First-principles data

Compound  Symmetry  Case  lab value  Functional  Result
Ag₂I₃Br₄  No. 166  wavelength: 288, thickness: 10  -  DFT (r2SCAN)  lowest plasma energy ħω_p over all polarisations 1.11 eV; transparency bandwidth above the lowest plasmon energy 0.60 eV; spectral reflectance at 288 nm 23 %; plasmonic FOM (−Re ε/Im ε) at 288 nm 0.00; L* colour parameter 57; CIE a* 5
KLiBeF₄  No. 146  -  -  r2SCAN+rVV10  ΔHf -3.33 eV atom⁻¹
Sr2TiO3(TeO3)  R3  -  -  r2SCAN with independent particles and HSE06's gap, at long wavelengths  static birefringence Δn (IPA) 0.149; static refractive index in the independent-particle approximation 2.11
pyrochlore La₂Ti₂O₇  No. 227  -  -  DFT (r2SCAN)  net spin moment 0.00 μB per atom
Si₂ON₂  No. 36  -  -  r2SCAN+D4  calculated bandgap energy 5.69 eV
MoO3  C2221  -  MoO3 (α): band gap 3.0 eV (approximate, reported values vary from 2.7 to 3.2 eV)  hybrid DFT (HSE06)  calculated bandgap energy 1.61 eV
Cu₂PdWSe₄  No. 111  temperature: 300, bands: hse06, carriers: electrons, doping: 19  -  derived from HSE06 and from r2SCAN's bands fitted to HSE06's (with spin-orbit coupling)  calculated band gap including spin-orbit coupling 1.36 eV
ZrBeSi  No. 194  -  -  DFT-PBEsol  ρ(300 K) 14.8 μΩ·cm
CaHfN₂  No. 129  -  -  hybrid DFT (HSE06)  calculated direct band gap 2.89 eV; density 6.51 g cm⁻³; energy relative to the most stable decomposition products 200 meV atom⁻¹
Cs₈Hf₄AsF₂₁  No. 12  -  -  DFT (r2SCAN)  atomic volume 21.6 Å^3/atom
V₃Te₄  No. 12  -  -  DFT-PBEsol  density 7.48 g cm⁻³; D(EF) 0.70 per eV per atom
TiNiAs  Pnma  -  -  DFT (r2SCAN)  wavenumber of the softest optical phonon 98 cm^-1; frequency of the highest optical mode at q = 0 neglecting LO–TO splitting 303 cm^-1; root-mean-square vibrational frequency 211 cm^-1
BaNd₂PtO₅  No. 127  -  BaNd2PtO5 (P-4b2): volume 15.00 Å³/atom (diffraction)  DFT (r2SCAN)  atomic volume 15.2 Å^3/atom
Cs₂NbO₃F  No. 36  -  -  r2SCAN+rVV10  net spin moment 0.00 μB per atom
Sc2ON  R-3m  -  -  PBEsol with the coupling to phonons  Sommerfeld constant γ 3.37 mJ/(mol K²)
LiHg₂InTe₄  No. 121  -  -  r2SCAN+rVV10  density 6.38 g cm⁻³; energy relative to the most stable decomposition products 4 meV atom⁻¹; cohesive energy 2.42 eV atom⁻¹